According to hybrid DFT (HSE06), Ta7YO19 (P-6c2) has a calculated E_gap of 4.83 eV.
At the HSE06+D3 level, CdZn2Se3 (Cc) shows a calculated E_gap of 2.13 eV.
At the hybrid DFT (HSE06) level, Ca5ZnO6 (C2/m) shows a calculated E_gap of 5.15 eV.
At the r2SCAN+rVV10 level, MoNbSe4 (Pmmn) shows a calculated E_gap of 0.15 eV.
At the hybrid DFT (HSE06) level, Ag2MgGeTe4 (I-42m) shows a calculated E_gap of 0.80 eV.
According to hybrid DFT (HSE06), Ge3As2P (C2/m) has a calculated E_gap of 0.85 eV.
According to DFT (r2SCAN), RbHfTiN3 (Cmcm) has a calculated E_gap of 1.29 eV.
According to r2SCANh, NaCu3O2 (Ibam) has a calculated E_gap of 1.99 eV.
According to hybrid DFT (HSE06), URbO3Br (P2_1/m) has a calculated E_gap of 3.52 eV.
According to GW (G0W0 from r2SCAN), Al2Te4O11 (P2_1/c) (start: r²SCAN) has a calculated E_gap of 4.91 eV.
According to hybrid DFT (HSE06), ordered Ba0.25Ca1.75Hf3O8 (Cm) has a calculated E_gap of 5.82 eV.
According to hybrid DFT (HSE06), AlInO3 (C2/m) has a calculated E_gap of 4.31 eV.
At the hybrid DFT (HSE06) level, Al48HfGe11O96 (C2/m) shows a calculated E_gap of 5.87 eV.
According to hybrid DFT (HSE06), CrTbTeO6 (P-31c) (remark: 4f levels left out) has a calculated E_gap of 4.46 eV.
According to HSEsol, Ca2ZnO3 (C2/c) has a calculated E_gap of 4.33 eV.
According to HSE06 with spin-orbit coupling, CdBa2Sb2 (Cmc2_1) has a calculated E_gap of 0.87 eV.
According to hybrid DFT (HSE06), Pt3Se4 (R-3m) has a calculated E_gap of 0.00 eV.
At the hybrid DFT (HSE06) level, Li2Ba2Se3 (R-3m) shows a calculated E_gap of 3.13 eV.
According to hybrid DFT (HSE06), Mg3TiIn8Sn4As16 (I-4m2) has a calculated E_gap of 0.50 eV.
According to DD-r2SCANH with spin-orbit coupling, 3R-ScAgO2 has a calculated E_gap of 3.99 eV. Measurements on it find an optical gap of 3.8 eV (powder, diffuse reflectance).
At the hybrid DFT (HSE06) level, MgLi2GeTe4 (I-42m) shows a calculated E_gap of 1.66 eV.
At the hybrid DFT (HSE06) level, CuSbSe (Pnma) shows a calculated E_gap of 0.45 eV.
According to hybrid DFT (HSE06), Ag2BeSiS4 (I-4) has a calculated E_gap of 3.43 eV.
According to DFT (r2SCAN), Ni27CrSi26 (Pm-3m) (ISPIN = 1) has a calculated E_gap of 0.00 eV.
According to DD-r2SCANH with spin-orbit coupling, PbSb2O6-type CaSb2O6 (P-31m) has a calculated E_gap of 6.39 eV. As measured, CaSb2O6 (P-31m) has a band gap of 5.0 eV (powder, optical).
According to HSE06+D3, Al5As3S3 (Cm) has a calculated E_gap of 2.33 eV.
At the hybrid DFT (HSE06) level, V3NbO8 (Cmmm) shows a calculated E_gap of 1.55 eV.
At the hybrid DFT (HSE06) level, GaSe2 (Fdd2) shows a calculated E_gap of 0.00 eV.
At the hybrid DFT (HSE06) level, Mo3Rb2O10 (C2/c) shows a calculated E_gap of 5.07 eV.
According to DFT (PBEsol), Sr2La2O5 (Cmcm) has a calculated E_gap of 2.98 eV.
According to DFT (r2SCAN), Hf8O15 (P1) (ISPIN = 1) has a calculated E_gap of 1.74 eV.
According to DFT (r2SCAN), K2PbO2 (P-1) has a calculated E_gap of 2.22 eV.